Simulation summary

DFT-HSE06 gives AuCu2PSe4 (#121) (with the lattice vectors of AgCu2PSe4) a calculated energy gap of 0.8 eV. MACE-MPA-0 (machine-learned potential) predicts that Hf2ZrN (#65) (uniaxial strain ε = +1.2% along [010]) has a volume per atom of 18 Å³ per atom. TM predicts that MnFe2Co3 (#123) (+2.4% biaxial (110) strain at constant perpendicular cell length) has a magnetization M of 2.3 μB/atom. DFT-PBEsol gives HfTaMoRu (#99) a product of resistivity and electron mean free path, averaged over directions of 8.493 10⁻¹⁶ Ω m², a ρ0λ within the basal plane of 7.590 10⁻¹⁶ Ω m², a product of resistivity and electron mean free path along the c direction of 11.15 10⁻¹⁶ Ω m², a polycrystalline Poisson's ratio ν (Hill average) of 0.325, a longitudinal wave velocity of the polycrystalline aggregate of 4.932 km/s and a vt (polycrystal) of 2.510 km/s. HSE03 predicts that Ca3Zn5O8 (P3m1) has a calculated energy gap of 2.4 eV. DFT-HSE06 predicts that CaZrP2 (#166) has a DOS near EF (about ±0.2 eV) of 0.082 states/eV per atom. DFT-PBEsol predicts that ordered Cd0.25Zn0.75S (#160) has a lowest Γ-point phonon frequency excluding acoustic modes (imaginary reported as negative) of 41.24 1/cm, an ε∞ (isotropic average) of 6.168, a directionally averaged long-wavelength refractive index of 2.484 and a birefringence Δn (ne − no) of 0.042. DFT-HSE06 predicts that YCu2Ga2 (#139) has a calculated energy gap of 0.0 eV. rVV10 predicts that SrI2 (strontium diiodide) (#166) has a volume per atom of 45 Å³ per atom. Experimentally, SrI2 (Pbca) has a volume of 41.45 Å³/atom (diffraction). DFT-r2SCAN gives SrZn2Al2 (#139) a phonon-limited basal-plane resistivity at 300 K of 9.727 uOhm cm, a ρph(300 K) along c of 12.93 uOhm cm, an electron-phonon coupling strength λ of 0.344 and an electron mean free path λ (300 K) of 12.62 nm. DFT-PBEsol predicts that NaScO2 (#141) has a volume per atom of 11 Å³ per atom. Experiment gives NaScO2 (R-3m) a volume of 11.77 Å³/atom (diffraction). WC gives Au2SnSb (#166) a calculated energy gap of 0.0 eV. PET-OMat-S (machine-learned potential) predicts that PrNi2SiGe (#63) (remark: not the ground state) has a formation enthalpy of -0.7 eV/atom. rVV10 predicts that HfV2O4 (#141) has a calculated energy gap of 0.9 eV. DFT-PBEsol predicts that Mg2InNbO6 (R3) has a volume per atom of 11 Å³ per atom. DFT-PBEsol predicts that LaPdSn (#194) has a bulk elastic modulus of 76 GPa.